First-principles data

[r²SCAN] Mn2TiSi (Fm-3m): cell volume per atom = 11.9 Å³/atom
[r²SCAN] orthorhombic YTc₂ (Pnma, #62): cell volume per atom = 18.5 Å³/atom [lab value: YTc2 (P63/mmc): volume 18.43 Å³/atom (diffraction)]
[HSE06] monoclinic ZnPt₂O₅ (Cc, #9): cell volume per atom = 10.8 Å³/atom
[HSE06+D3] tetragonal Li₂HgGeTe₄ (I4̄2m, #121): cell volume per atom = 28.8 Å³/atom